BaMnPF (P4/nmm): calculated and measured properties

Lattice constant a: calculated: r2SCAN 4.253 Å; PBEsol 3.947 Å | expt.: 4.179 Å (powder)
Lattice constant c: calculated: PBEsol 9.342 Å; r2SCAN 9.46 Å | expt.: 9.504 Å (293 K, diffraction)
Volume: calculated: optPBE-vdW 19.05 Å³/atom; HISS 21.79 Å³/atom; HSE06 21.18 Å³/atom; r²SCAN+rVV10 20.32 Å³/atom; PET-OMat-S (machine-learned potential) 22.92 Å³/atom; WC 18.29 Å³/atom; PBEsol 18.14 Å³/atom; r2SCAN 20.66 Å³/atom | expt.: 20.75 Å³/atom (293 K, diffraction)